First-principles data

GGA-PBE gives Fe4GeSi3 (R3) (+2% biaxial strain in the (0001) plane) a mean atomic volume of 11.7 Å3/atom.
Experimentally, unstrained CsPbBr3 (Pnma) has a volume of 39.66 Å³/atom (293 K, diffraction). GGA-PBEsol predicts that orthorhombic CsPbBr3 (Pnma) (-1.2% biaxial strain in the (001) plane) has a mean atomic volume of 36.1 Å3/atom.
PBE+U predicts that MnK$_{2}$Si$_{2}$O$_{6}$ (C222$_{1}$) has a mean atomic volume of 15.6 Å3/atom.
rVV10 gives TiFeCl6 (R3) a mean atomic volume of 23.1 Å3/atom.